Computed values

When ordered Y2CoIn1.5Ga0.5 (space group Cm, no. 8) is calculated with GGA-PBEsol (remark: doubtful: the cell and its end members may not have kept one structure), the enthalpy of mixing ΔH_mix from the C2/m end members Y2CoGa2 and Y2CoIn2 is 11.92 meV per atom.
When a Li_i^{×} center in RbHgTlCl6 (space group P312, no. 149) (supercell of 27 atoms) is calculated with DD-PBE0 (remark: doubtful), the cell spin magnetic moment is 1 μ_B.
We ran HISS on a 2D form of CuS2C2O6F6 (space group P-1, no. 2) (1L nanosheet) and found that its reciprocal of the direction-averaged inverse hole effective mass is 1.902 m₀ and its largest on-site spin moment is 0.851 μ_B.
When an Al_Si center (site 4 of 6) in Si6Ge5Sn (space group Pm, no. 6) (1/24 substitution) is calculated with HSE, the substitution energy E_sub is 0.74 eV.
When a (10-10) slab of Mg6Y2Zr (space group P6/mmm, no. 191) (film thickness 7.7 Å) is calculated with r²SCAN, the computed energy gap is 0.00 eV.
We ran GGA-PBEsol on Ca4PrB3O10 (space group Cm, no. 8) and found that its computed maximum gap around the Fermi energy is 2.838 eV and its computed energy gap between occupied and unoccupied states is 0.102 eV.
When ordered InP0.4As0.6 (space group I-4m2, no. 119) is calculated with HISS, the computed Eg^dir is 1.067 eV. In experiments on InP0.4As0.6 (alloy, F-43m), the band gap is 0.79 eV (film, 77 K, photoluminescence).
When a (100) slab of K3BiO4 (space group P-1, no. 2) (film thickness 12.1 Å) is calculated with HISS+SOC, the VBM depth below vacuum is 6.03 eV.
When a (100) slab of Sc2Cu2Zn3 (space group C2/m, no. 12) (film thickness 12.5 Å) is calculated with vdW-DF3-opt1, the WF is 3.69 eV.
We ran GGA-PBEsol on In5AlAs4Sb2 (space group Pm, no. 6) and found that its formation energy per atom is -0.16 eV/atom.
We ran HSE on the (11-20) surface of TiWN2 (space group P3m1) (4.6 Å film) and found that its VBM depth below vacuum is 3.54 eV.
We ran r2SCAN+D3(BJ) on Bi5SbSe2Te7 (space group Cm, no. 8) and found that its volume is 33.3 Å^3/atom.
When Mg5CuNi2O8 (space group P4/mmm) is calculated with GGA-PBEsol, the average DOS within approximately ±0.4 eV of the Fermi level is 0.227 states/eV per atom, the spin polarization around the Fermi energy is -4.57 % and the largest on-site spin moment is 1.387 μ_B.
When an Y_Sc center in a sheet of scandium(III) iodide (ScI3) (1/8 substitution) is calculated with N12-SX, the electron affinity χ is 3.47 eV.
We ran HSE on Sr2NiCuP2 (space group P-6m2) and found that its average DOS within approximately ±0.2 eV of the Fermi level is 0.191 states/eV per atom.
We ran HSE on the (100) surface of GaB2As2Sb (space group Imm2) (3.5 Å film) and found that its computed energy gap is 1.83 eV.
We ran r2SCAN+rVV10 on PtTa2Se6 (space group C2/m, no. 12) and found that its formation energy per atom is -0.78 eV/atom.
We ran vdW-DF-cx on Pd3Se4 (space group C2/m, no. 12) and found that its average DOS within approximately ±0.4 eV of the Fermi level is 0.422 states/eV per atom.
We ran r²SCAN on a Zn_Ni center (site 3 of 4) in Sc2Ni9Ga (space group P4/mmm, no. 123) (1/36 substitution) and found that its substitution energy E_sub is -0.15 eV.
When a (100) slab of CaAu2In2 (ca. 9 Å thick, in the ordered crystal's own setting, outermost In sites occupied by Ge) is calculated with HSE, the WF is 3.91 eV.
We ran LDA+SOC on a Va_As^{×} center (site 2 of 3) in Ba2AuCu3As4 (space group P-4m2, no. 115) (supercell size: 40 atoms, reference: pure elements) (remark: doubtful: it includes the strain energy of another functional's geometry) and found that its formation energy E_f is 1.25 eV.
We ran HSE on an In_Pd center in SrPd3CuB (space group P6/mmm, no. 191) (1/18 substitution) and found that its average DOS within approximately ±0.4 eV of the Fermi level is 0.291 states/eV per atom.
We ran PET-MAD-S 1.6 (machine-learned potential) on Ir4CuAl5 (space group P4/mmm, no. 123) and found that its Hill shear modulus is 90.42 GPa, its polycrystalline Young's modulus (Hill) is 232.1 GPa, its elastic stiffness c11 is 296.7 GPa, its elastic stiffness c12 is 109.0 GPa, its elastic stiffness c13 is 151.1 GPa and its elastic stiffness c33 is 204.9 GPa.
When a Cd_As center in beta-diarsenic tritelluride (space group R-3m, no. 166) (1/14 substitution) is calculated with vdW-DF-cx, the computed maximum gap around the Fermi energy is 0.409 eV and the computed energy gap between occupied and unoccupied states is 0.000 eV. In the lab, undoped As2Te3 (C2/m) shows a band gap of 0.43 eV.
When BaMgGa3 (space group I-4m2, no. 119) is calculated with HSE, the average DOS within approximately ±0.2 eV of the Fermi level is 0.297 states/eV per atom.
We ran GGA-PBEsol on CoNi3Al4 (space group C2/m, no. 12) and found that its average DOS within approximately ±0.4 eV of the Fermi level is 0.511 states/eV per atom, its spin polarization around the Fermi energy is -1.15 % and its largest on-site spin moment is 0.339 μ_B.
We ran GGA-PBEsol on Cu3VS2Se2 (space group Cmm2) (remark: doubtful) and found that its CBM effective mass is 1.51 m₀.
When the (110) surface of Ni3B (space group I-4) (11.8 Å film) is calculated with r2SCAN+rVV10, the surface energy σ is 2.54 J/m2.
When Ta12MoW5 (space group P-1, no. 2) (pair in the far arrangement) is calculated with PET-OMat-S (machine-learned potential), the pair interaction energy (negative = attractive) is 0.000 eV.
When Sc2BiSbSe6 (space group Cm, no. 8) is calculated with rev-vdW-DF2, the CBM effective mass is 0.54 m₀.
We ran MACE-MPA-0 (machine-learned potential) on the (010) surface of La3ScO6 (space group Amm2) (4.7 Å film) (remark: doubtful: the cell's symmetry or starting geometry may have kept it from a lower structure) and found that its surface energy σ is 2.01 J/m2.
When VTeSe4 (space group P-1) is calculated with r2SCAN+rVV10, the average DOS within approximately ±0.4 eV of the Fermi level is 0.378 states/eV per atom.